First-principles data

HgSnS (space group P21/m) was studied in PBEsol, where its bulk modulus equals 23 GPa. Within r²SCAN+D3(BJ), La2GeBr2 (space group P-3m1) is found to have a lowest optical phonon at the zone centre (negative if imaginary) of 66.60 cm⁻¹. Within r2SCAN, Cs2LiRhF6 (space group P-3m1) (+2% uniaxial strain along [11-20]) is found to have an energy relative to the unstrained cell of 0.466 meV/atom and a uniaxial stress, positive in tension of 0.710 GPa. BaLaFeTaO6 (space group Cm) (on the lattice of BaLaFeBiO6) was studied in HSE06, where its largest spin moment on one atom equals 3.698 μB. Within r²SCAN+D3(BJ), C6H6N4O2 (space group P-1) (-1.5% biaxial strain in the (001) plane) is found to have a volume of 8.9 Å³/atom. When unstrained C6H6N4O2 (P-1) is measured, the volume is 9.31 Å³/atom (153 K, diffraction). Within AM05, dimanganese phosphide (Mn2P) (space group I4/mcm) (remark: doubtful: it includes the strain energy of another functional's geometry) is found to have an energy of formation of -0.44 eV/atom. Within HSE06, Ta3NbW2Ag2 (space group Pmm2) is found to have a volume of 17.3 Å³/atom. Sc4CoPd2Zn (space group R-3m) was studied in MACE-MPA-0 (machine-learned potential), where its bulk modulus equals 89 GPa. CsSrBi (space group P4/nmm) (at 3 GPa) was studied in LDA, where its volume equals 40.2 Å³/atom. Within LDA, tin dioxide (SnO2) (space group I-42d) (remark: doubtful: it relaxed to a cell whose proportions differ from the given one's by over 8%) is found to have a volume of 20.6 Å³/atom. Experiment gives SnO2 (P42/mnm) a volume of 11.92 Å³/atom (diffraction). CoPt2Al5 (space group I4/mmm) was studied in r2SCAN, where its energy of formation equals -0.58 eV/atom. Within PET-OMAD-S (machine-learned potential), Zn4SiGe3O12 (space group Cm) (+2% biaxial strain in the (010) plane) is found to have an energy relative to the unstrained cell of 2.593 meV/atom and a mean in-plane stress, positive in tension of 1.388 GPa. BaPb3O4 (space group P-62c) was studied in r2SCAN, where its volume equals 21.0 Å³/atom. Sc3AsSeS (space group Imm2) (-1% biaxial strain in the (001) plane) was studied in HSE06, where its density of states within about 0.2 eV of the Fermi level equals 0.350 states/eV per atom. TiRu8 (space group I4/mmm) was studied in PET-MAD-S 1.6 (machine-learned potential), where its lowest optical phonon at the zone centre (negative if imaginary) equals 124.5 cm⁻¹. Within HSE06, MnGa2Al6 (space group P-62m) (remark: doubtful) is found to have a density of states within about 0.2 eV of the Fermi level of 0.232 states/eV per atom.